First-principles data

crystal & space group & system & method & remark & result & experiment \\
\hline
HgGa$_{6}$SiAs$_{8}$ & F$\bar{4}$3m & - & r²SCAN+rVV10 & - & computed E$_{gap}$ 0.0 eV & - \\
LiBeP & P6$_{3}$/mmc & - & r²SCAN, harmonic & - & minimum optical phonon frequency at q = 0 (r2SCAN, imaginary given as negative) 113 cm⁻¹; highest Γ-point phonon frequency without LO-TO splitting (r2SCAN) 697 cm⁻¹; ω$_{min}$ at cell-doubling q-points (r2SCAN, negative if imaginary) 74 cm⁻¹; largest-magnitude imaginary frequency in the r2SCAN phonon spectrum (shown as negative, 0 if none) 0 cm⁻¹; highest phonon frequency calculated with r2SCAN 745 cm⁻¹; r2SCAN phonon frequency averaged over all modes 339 cm⁻¹ & - \\
Ti$_{5}$Mn$_{2}$Pd$_{3}$ & R$\bar{3}$m & (10$\bar{1}$7) slab & DFT (r2SCAN) & perhaps lowered by a distortion & specific surface energy 1.7 J/m^2 & - \\
Ba2NiAs2 & Pbam & - & DFT (r2SCAN) & - & atomic volume 30 Å³/atom & - \\
Ba$_{4}$CoO$_{4}$S & P3m1 & - & DFT (r2SCAN) & - & atomic volume 21 Å³/atom & - \\
BaLa$_{5}$Ir$_{3}$ & C2/m & - & DFT (r2SCAN) & - & atomic volume 35 Å³/atom & - \\
Zn$_{2}$BeO$_{3}$ & Cmc2$_{1}$ & - & DFT (r2SCAN) & - & density ρ 5.28 g/cm3; E$_{hull}$ (compound itself excluded from the hull) 21 meV atom⁻¹; cohesive energy 4.61 eV/atom & - \\
K$_{2}$SiC$_{23}$N(PF$_{6}$)F$_{6}$ & P1 & - & hybrid DFT (HSE06) & - & computed E$_{gap}$ 0.3 eV & - \\
IrZn$_{4}$C$_{3}$ & P$\bar{3}$m1 & - & DFT (r2SCAN) & - & formation energy per atom 0.0 eV/atom & - \\
Zn$_{3}$Sb$_{2}$P$_{4}$ & P2$_{1}$/c & ISPIN = 1 & r²SCAN+rVV10 & - & computed E$_{gap}$ 0.8 eV & - \\
Ni$_{2}$SnO$_{4}$ & Fd$\bar{3}$m & - & r²SCAN+U & - & compression modulus 184 GPa & - \\
PtS & P4$_{2}$/m & - & hybrid DFT (HSE06) & - & atomic volume 17 Å³/atom & PtS (P42/mmc): volume 18.36 Å³/atom (diffraction) \\
Pb4Fe3InO4(BO3)4 & P-1 & - & r²SCAN+U+rVV10 & - & atomic volume 13 Å³/atom & - \\
Ga2TiO4 & P2/m & - & DFT (r2SCAN) & - & atomic volume 13 Å³/atom & - \\
wurtzite-derived Mg$_{2}$SbN$_{3}$ & Cmc2$_{1}$ & - & hybrid DFT (HSE06) & - & computed direct band gap 2.70 eV & - \\
Cu$_{3}$NiO$_{6}$ & P2$_{1}$/c & - & r²SCAN+U & - & formation energy per atom -0.7 eV/atom & - \\
Nb$_{6}$Mn$_{6}$BeSi$_{3}$As$_{2}$ & P321 & - & DFT (r2SCAN) & - & density ρ 7.17 g/cm3; E$_{hull}$ (compound itself excluded from the hull) -2 meV atom⁻¹; cohesive energy 5.05 eV/atom; electronic DOS g(E$_{F}$) 0.58 per eV per atom & - \\
PdTiF6 & Fm-3m & (311) surface & DFT (r2SCAN) & may be polar & specific surface energy 0.6 J/m^2 & - \\
InTaF$_{6}$ & R$\bar{3}$ & (01$\bar{1}$2) slab & DFT (r2SCAN) & - & ionization potential 7.3 eV & - \\
In$_{2}$HfGeTe$_{6}$ & R3 & - & r²SCAN+rVV10 & - & net magnetization 0.0 μB/atom & - \\
Li$_{2}$SiO$_{3}$ & C2/m & - & DFT (r2SCAN) & - & net magnetization 0.0 μB/atom & - \\
AgMo$_{2}$O$_{2}$(PO$_{4}$)(P$_{2}$O$_{7}$) & P2$_{1}$/c & - & r²SCAN+U & not an altermagnet, but too close in energy to one to be ranked & current spin polarization along the optimal direction 0.00 %; maximum altermagnetic splitting ΔE$_{max}$ 0.00 eV; average AM spin splitting 0.000 eV & - \\
Ti$_{2}$CuSn & Pmmn & - & DFT (r2SCAN) & - & atomic volume 17 Å³/atom & - \\
VOBr & Pmmn & - & r²SCAN+rVV10 fit to orders & - & magnon band width W$_{mag}$ (fit to spin configurations) 25 meV; Curie–Weiss temperature Θ$_{CW}$ from exchange parameters fitted to magnetic orderings -34 K; mean-field magnetic ordering temperature from energy mapping 79 K & - \\
NbVN$_{2}$ & P6$_{3}$/mmc & - & PBEsol+DMFT at 600 K with a fixed double counting, paramagnetic & - & PM-state E$_{gap}$ (DMFT) 0.0 eV; m*/m$_{band}$ (DMFT) 2.18; Sommerfeld parameter γ per f.u. in dynamical mean-field theory (DMFT) 11.8 mJ/(mol K²); largest instantaneous local magnetic moment along one axis from DMFT 2.01 μB; largest long-lived local moment of the paramagnet along a single axis from dynamical mean-field theory 1.08 μB & - \\
CoNbTe$_{2}$ & P2$_{1}$/c & - & DFT (r2SCAN) & - & computed E$_{gap}$ 0.0 eV & - \\
ScPtAl & I4mm & (110) slab & DFT (r2SCAN) & - & specific surface energy 1.1 J/m^2 & - \\
LaMn2Ge2 & I4/mmm & - & DFT (r2SCAN) & - & atomic volume 20 Å³/atom & - \\
BSe$_{2}$ & Pnma & (011) slab & DFT (r2SCAN) & - & specific surface energy 0.0 J/m^2 & - \\
CmPS3 & P-1 & - & HSE06+D3 & - & computed E$_{gap}$ 2.9 eV & - \\
AlNb$_{3}$O$_{6}$ & R3m & - & DFT (r2SCAN) & the magnetic order is undecided & net magnetization 0.0 μB/atom & - \\
Cr2Ge & I4/mcm & - & DFT (r2SCAN) & - & site magnetic moment (max.) 3.19 μB; magnetic polarization J 0.00 T; magnitude of the spin polarization at the Fermi level 0.00 %; FM stabilisation energy against the most favourable competing order -405 meV per magnetic atom & - \\